r2SCAN run on ZrTaCu2 (P-6m2) finished: theoretical electronic band gap = 0.00 eV
HSEsol run on rock-salt barium telluride, [110] axis strained uniaxially by -0.75% finished: theoretical electronic band gap = 2.16 eV
GW (G0W0@PBE) run on zinc-blende ZnS, +1% uniaxial deformation along [111], cell otherwise fixed finished: theoretical electronic band gap = 3.30 eV [experimental value: unstrained ZnS (zincblende, F-43m): band gap 3.68 eV (300 K)]
r2SCAN run on fcc copper, (001) in-plane biaxial strain of -1.5% finished: theoretical electronic band gap = 0.00 eV [experimental value: unstrained Cu (Fm-3m): band gap 0 eV (a metal, no gap)]
r2SCAN+SOC run on Mo2ZrTiN4 (P4mm) finished: theoretical electronic band gap = 0.00 eV
r2SCAN run on rhombohedral GeSe (R3m) finished: theoretical electronic band gap = 0.56 eV [experimental value: GeSe (orthorhombic, Pnma): band gap 1.14 eV (single crystal)]
LDA run on Cu3ScGa2O6 (C2/m) finished: theoretical electronic band gap = 1.49 eV
GW (G0W0@PBEsol) run on half-Heusler lithium zinc phosphide, -1.5% uniaxial deformation along [001], cell otherwise fixed finished: theoretical electronic band gap = 1.64 eV [experimental value: unstrained LiZnP (half-Heusler, F-43m): band gap 2.04 eV]